LaCrO4(OH) (P21/c): theory against experiment

Volume
- expt.: 13.08 Å³/atom (diffraction)
- calculated, r²SCAN: 13.09 Å³/atom